DFT results

| crystal | symmetry | case | method | remark | result | lab value |
|---|---|---|---|---|---|---|
| α-strontium phosphate | - | - | r2SCANh | - | heat of formation -3.18 eV/atom | formation enthalpy -4129 kJ/mol (298 K) |
| CeVO4 (cerium vanadate) | No. 141 | - | HSEsol | - | local spin moment on Ce 0.94 Bohr magnetons | - |
| EuCdGeS4 | No. 40 | - | r2SCANh | - | volume 24.3 Å3/atom | - |
| LiClO4 (lithium perchlorate) | No. 62 | - | DFT (PBE) | - | heat of formation -0.54 eV/atom | formation enthalpy -368.6 kJ/mol, or -0.6367 eV/atom |
| MgO (magnesium oxide) | No. 225 | - | r2SCAN, Reuss's bound at 300 K | - | bulk modulus 158 GPa | bulk modulus 167 GPa (rock-salt, extrapolated to the athermal limit) |
| rock-salt europium monoxide | - | - | BLYP | - | bulk modulus 88 GPa | bulk modulus 110 GPa (298 K) |
| α-terbium | - | - | r2SCANh | - | volume 33.3 Å3/atom | volume 31.97 Å³/atom (diffraction) |
| 1T-titanium diselenide | - | - | revPBE+D3 | - | heat of formation -1.12 eV/atom | - |
| InCl3 | C2/m | - | revTPSS | - | heat of formation -1.16 eV/atom | formation enthalpy -128.4 kcal/mol (298 K) |
| zinc-blende AlP | F-43m | on the r2SCAN structure | PBE0 | - | calculated band gap Eg 2.96 eV | band gap 2.5 eV (sphalerite, 298 K) |
| Cs2ZnSn3Se8 | P212121 | on the r2SCAN+rVV10 structure | r2SCANh | - | calculated band gap Eg 2.07 eV | band gap 2.12 eV (orthorhombic) |
| rock-salt lithium chloride | No. 225 | - | DFT (PBEsol) | - | calculated minimum direct band gap 6.35 eV | band gap 9.4 eV (rock salt, mostly low-temperature values) |
| SrFe2As2 | I4/mmm | - | r2SCAN+D3 | - | lattice parameter along the a axis 3.948 Å; unit-cell edge length c 12.531 Å | a = 3.926, c = 12.375 Å (tetragonal ThCr2Si2 type, powder X-ray diffraction) |
| Ba4Ga4SnSe12 | No. 114 | - | r2SCAN+D4 | - | volume 29.0 Å3/atom | volume 28.69 Å³/atom (153 K, diffraction) |
| melilite-type Ca2ZnSi2O7 | - | - | PBE+D3 | - | lattice parameter along the a axis 7.830 Å; unit-cell edge length c 5.003 Å | a = 7.828, c = 5.014 Å (hardystonite, single crystal, X-ray diffraction) |
| LiYF4 | I41/a | - | r2SCANh | - | calculated band gap Eg 10.02 eV | band gap 10.48 eV |
| cubic strontium fluoride | No. 225 | - | DFT-LDA | - | polycrystalline shear modulus G 37.9 GPa; isotropic modulus of elasticity E 99.0 GPa; ν (polycrystalline) 0.307; elastic tensor component C11 140 GPa; elastic tensor component C12 58.0 GPa; elastic tensor component C13 58.0 GPa | shear modulus 35 GPa (cubic, polycrystal, 293 K), Young's modulus 89 GPa, Poisson's ratio 0.288 (260 K, Hill average of single-crystal elastic constants), C11 125 GPa (single crystal, 298 K, adiabatic), C12 43.05 GPa (fluorite, single crystal, 300 K, ultrasonic) |
| PrAlO3 | R-3c | - | HSE06+D3 | - | elastic tensor component C33 449 GPa; elastic tensor component C44 139 GPa; elastic tensor component C66 115 GPa | - |
| samarium aluminate perovskite | - | - | HSEsol | - | volume 10.2 Å3/atom | volume 10.46 Å³/atom (diffraction) |
| Ca2MgSi2O7 | P-421m | - | DFT (PBEsol) | of the electrons alone, at long wavelengths | index of refraction (n) 1.72; Δn 0.00977 | refractive index 1.65 (akermanite, at 589 nm, single value), size of the birefringence 0.008 (åkermanite, at 589 nm, approximate value) |
| Heusler Co2FeSi | - | - | HSE06 hybrid DFT | - | heat of formation -0.48 eV/atom | formation enthalpy -154 kJ/mol (powder, 298 K, high-temperature direct synthesis calorimetry) |
| YNiC2 | Amm2 | - | r2SCAN+D3 | - | volume 12.0 Å3/atom | - |
| orthorhombic potassium thioantimonate | - | - | optB86b-vdW | - | calculated band gap Eg 2.09 eV | - |
| wolframite-type magnesium tungstate | - | - | r2SCAN+D4 | - | volume 10.8 Å3/atom | volume 11.00 Å³/atom (diffraction) |
| anglesite (lead(II) sulfate) | - | - | MACE-MPA-0 (a learned potential that was trained on PBE), at its own relaxed structure and not DFT's | - | heat of formation -1.39 eV/atom | formation enthalpy -920 kJ/mol, or -1.59 eV/atom (anglesite, 298 K) |
| Nb3Se5Cl7 | P21/m | on the r2SCAN+rVV10 structure | G₀W₀@PBE | - | calculated minimum direct band gap 2.04 eV | band gap 1.49 eV (monoclinic, 300 K) |
| Bi2Ge3O9 | No. 176 | - | B3LYP | - | elastic tensor component C33 56.8 GPa; elastic tensor component C44 24.0 GPa; elastic tensor component C66 40.6 GPa | - |
| demicheleite-(Br) (bismuth sulfobromide) | - | - | revPBE+D3 | - | calculated band gap Eg 1.92 eV | band gap 1.95 eV (experimental value quoted from Springer Materials) |
| W10O29 | No. 10 | - | HSE06 hybrid DFT | - | heat of formation -2.11 eV/atom | formation enthalpy -16200 kJ/mol for W20O58 (monoclinic) |
| Li2PbGeS4 | No. 121 | - | BLYP | - | volume 23.2 Å3/atom | - |
| AlB2-type chromium diboride | No. 191 | - | LAK | - | elastic tensor component C33 408 GPa; elastic tensor component C44 176 GPa; elastic tensor component C66 268 GPa | C33 343.3 GPa (single crystal, 300 K, rectangular parallelepiped resonance), C44 143.1 GPa (single crystal, 300 K, rectangular parallelepiped resonance), C66 233.2 GPa (single crystal, 300 K, rectangular parallelepiped resonance) |
| plattnerite (lead dioxide) | - | - | BEEF-vdW | - | calculated band gap Eg 0.00 eV | optical gap 1.7 eV (β) |